{"compound": "Zr4Al2CN", "space_group": "#164", "method": "GGA-PBEsol", "mean atomic volume [Å³ per atom]": 16.6}
{"compound": "FeSi-type ruthenium monosilicide", "space_group": "#198", "method": "PET-OMAD-S (machine-learned potential)", "shear modulus (VRH average) [GPa]": 90.73, "E_VRH [GPa]": 236.9, "elastic constant C11 [GPa]": 285.1, "elastic constant C12 [GPa]": 162.4, "elastic constant C44 [GPa]": 118.0, "Hill-averaged Poisson ratio": 0.306}
{"compound": "La2PbHfO6", "space_group": "#148", "system": "at 8 GPa", "method": "GGA-PBE", "mean atomic volume [Å³ per atom]": 15.3}
{"compound": "Ni3B (trinickel boride)", "space_group": "#167", "method": "TPSS", "remark": "doubtful", "near-Fermi-level density of states (DOS, window half-width ≈ 0.2 eV) [states/eV per atom]": 0.438}
{"compound": "ordered Sn0.125Si0.875C", "space_group": "#8", "method": "HSE06@PBE", "calculated E_g^dir [eV]": 2.621}
{"compound": "B2 CdY", "space_group": "#221", "method": "PET-MAD-S 1.6 (machine-learned potential)", "mean atomic volume [Å³ per atom]": 26.1, "observed": "volume 25.72 Å³/atom (diffraction)"}
{"compound": "Cu2ZnSnO4", "space_group": "#164", "system": "at 8 GPa", "method": "GGA-PBEsol", "near-Fermi-level density of states (DOS, window half-width ≈ 0.2 eV) [states/eV per atom]": 0.531, "maximum site-projected spin moment [Bohr magnetons]": 0.003}
{"compound": "WMo3S3Se5", "space_group": "P3m1", "system": "-1.5% biaxial strain in the (0001) plane", "method": "PBE+D3(BJ)", "effective mass of electrons [m0]": 0.48}
{"compound": "TiO2 (titanium(IV) oxide)", "space_group": "#180", "system": "ε_biax = -1.5% in the (11-20) plane", "method": "GFN1-xTB (tight binding)", "mean atomic volume [Å³ per atom]": 16.8, "observed": "unstrained TiO2 (P42/mnm): volume 10.41 Å³/atom (diffraction)"}
{"compound": "AgCuAu", "space_group": "#107", "system": "in the AgCuIn lattice", "method": "GGA-PBEsol", "near-Fermi-level density of states (DOS, window half-width ≈ 0.2 eV) [states/eV per atom]": 0.302, "Fermi-surface average of v_F [10⁵ m/s]": 10.61}
{"compound": "MgCd2Se3", "space_group": "#156", "method": "GGA-PBE", "remark": "doubtful", "ε(0)": 10.1}
{"compound": "ordered Tl2CTe0.5Se0.25S0.25", "space_group": "#160", "system": "ε_biax = -1% in the (11-20) plane", "method": "r²SCAN", "ΔE vs. the undeformed cell [meV per atom]": 1.098, "average in-plane stress (tensile positive) [GPa]": -0.812}
{"compound": "Sr2GaVO6", "space_group": "#225", "method": "RPBE", "effective mass of electrons [m0]": 1.59}
{"compound": "wurtzite indium monophosphide", "space_group": "#186", "method": "HSE06@PBE", "calculated band gap E_g [eV]": 1.42, "observed": "InP (P63mc): band gap 1.42 eV (nanostructure, 300 K, photoluminescence)"}
{"compound": "InBP2", "space_group": "#115", "system": "ε_biax = +3% in the (001) plane", "method": "SevenNet-0 (machine-learned potential)", "ΔE vs. the undeformed cell [meV per atom]": 5.148, "average in-plane stress (tensile positive) [GPa]": 1.922}
{"compound": "ScAlN2", "space_group": "P4/mmm", "method": "MACE-MPA-0 (machine-learned potential)", "mean atomic volume [Å³ per atom]": 10.2}
{"compound": "TiVO4", "space_group": "#119", "system": "relaxed from the Imm2 structure", "method": "GGA-PBEsol", "near-Fermi-level density of states (DOS, window half-width ≈ 0.4 eV) [states/eV per atom]": 0.446, "spin polarisation near the Fermi level [%]": 83.77, "maximum site-projected spin moment [Bohr magnetons]": 0.714, "energy relative to the P-421m phase [meV per atom]": 14.22}
{"compound": "ordered RuSn0.25Si0.75", "space_group": "#146", "method": "r²SCAN", "mean atomic volume [Å³ per atom]": 14.2}
{"compound": "marcasite ruthenium diphosphide", "method": "r²SCAN", "mean atomic volume [Å³ per atom]": 14.6, "observed": "volume 14.42 Å³/atom (diffraction)"}
{"compound": "GaVC2", "space_group": "#156", "system": "ε_biax = +1% in the (0001) plane", "method": "GGA-PBEsol", "remark": "doubtful: the average over energy may be far from the value at the Fermi level itself, and can even change the other way", "near-Fermi-level density of states (DOS, window half-width ≈ 0.4 eV) [states/eV per atom]": 0.368}
{"compound": "V2N (divanadium nitride)", "space_group": "#164", "method": "LDA", "remark": "without LO-TO splitting", "highest Γ-point phonon frequency [cm⁻¹]": 653}
{"compound": "LiCaAgAl", "space_group": "#216", "method": "GGA-PBEsol", "mean atomic volume [Å³ per atom]": 19.3}
{"compound": "Co3GeSnS2", "space_group": "#166", "system": "ε_biax = -1% in the (0001) plane", "method": "PET-OMat-S (machine-learned potential)", "mean atomic volume [Å³ per atom]": 14.6}
{"compound": "ordered VS0.5Se1.5", "system": "2D slab, in the W2SSe3 lattice", "method": "r²SCAN", "maximum site-projected spin moment [Bohr magnetons]": 1.077}
{"compound": "Pb5CdTe6", "space_group": "#12", "system": "-2% [100] uniaxial strain", "method": "GGA-PBEsol", "remark": "doubtful: the gap is so narrow that the bands may be inverted", "effective mass of electrons [m0]": 0.17}
{"compound": "ordered W0.25Mo0.75O3", "space_group": "#6", "system": "ε_biax = -2.4% in the (001) plane", "method": "B3LYP", "calculated band gap E_g [eV]": 2.53}
{"compound": "Y2VN2O2", "space_group": "#187", "system": "at 2.5 GPa", "method": "optB88-vdW", "near-Fermi-level density of states (DOS, window half-width ≈ 0.2 eV) [states/eV per atom]": 0.446, "spin polarisation near the Fermi level [%]": 83.67, "maximum site-projected spin moment [Bohr magnetons]": 0.780}
{"compound": "AuCuSn2", "space_group": "#164", "system": "+3% [0001] uniaxial strain", "method": "LDA (VWN)", "near-Fermi-level density of states (DOS, window half-width ≈ 0.2 eV) [states/eV per atom]": 0.336, "Fermi-surface average of v_F [10⁵ m/s]": 10.99}
{"compound": "Nb2CN", "space_group": "#139", "method": "LDA", "near-Fermi-level density of states (DOS, window half-width ≈ 0.4 eV) [states/eV per atom]": 0.450}
{"compound": "Bi2SbSe3", "space_group": "#156", "system": "ε_biax = +2% in the (0001) plane", "method": "PBE+D3(BJ)", "a [Å]": 4.265, "lattice constant c [Å]": 21.94, "mass density [g/cm3]": 7.462, "average distance from each atom to its closest neighbor [Å]": 2.927, "minimum first-shell distance around Bi [Å]": 2.888, "largest Bi–ligand distance in the first coordination shell [Å]": 3.088}
{"compound": "RuCo2PtSi4", "space_group": "#166", "method": "SevenNet-0 (machine-learned potential)", "remark": "doubtful: it relaxed to a cell whose proportions differ from the given one's by over 8%", "mean atomic volume [Å³ per atom]": 12.4}
{"compound": "LaYO3 (lanthanum yttriate)", "space_group": "#156", "system": "at 5 GPa", "method": "GGA-PBE", "calculated E_g^dir [eV]": 4.440}